Crystal	Symmetry	Case	experimental value	Functional	Remark	Result
Cu2Hf2Pd	P4/mbm	-	-	HSE	doubtful: it includes the strain energy of another functional's geometry	formation enthalpy -0.3 eV per atom
Y3PdAl5	P-62m	(10-10) surface, 12.1 Å film	-	HSE	doubtful: it includes the strain energy of another functional's geometry	surface energy σ 1.5 J m-2
Au3Ba4(10-11) slab	R-3m	9.4 Å film	-	PBEsol+SOC	-	average DOS within approximately ±0.2 eV of the Fermi level 0.987 states/eV per atom
CGaNbTi	P-3m1	-	-	GGA-PBEsol	-	average DOS within approximately ±0.4 eV of the Fermi level 0.339 states/eV per atom
MgO3Zn2	Amm2	-	MgO3Zn2 (alloy, P63mc): band gap = 3.99 eV (film, optical transmission)	MS-PBEl	-	theoretical largest energy gap near the Fermi level 1.402 eV; theoretical E_LUMO − E_HOMO 1.402 eV
HfInPd2	P4/mmm	Ag_In, under +1.6% of biaxial strain in the (001) plane (on the ordered crystal's own axes), 10% Ag	-	r²SCAN	-	average DOS within approximately ±0.4 eV of the Fermi level 0.464 states/eV per atom
Bi2MnSr	C2	-	Bi2MnSr (I4/mmm): ordered moment = 3.75 μB (single crystal, for Mn, 10 K, single-crystal neutron diffraction)	HISS	-	maximum local spin moment 4.510 μ_B
AsIn6Sb5	P4mm	As_Sb^{0} (site 2 of 5), 24-atom cell	-	GGA-PBEsol	-	average nearest-neighbor outward relaxation at the defect site -0.062 Å; maximum atomic displacement in the host lattice 0.233 Å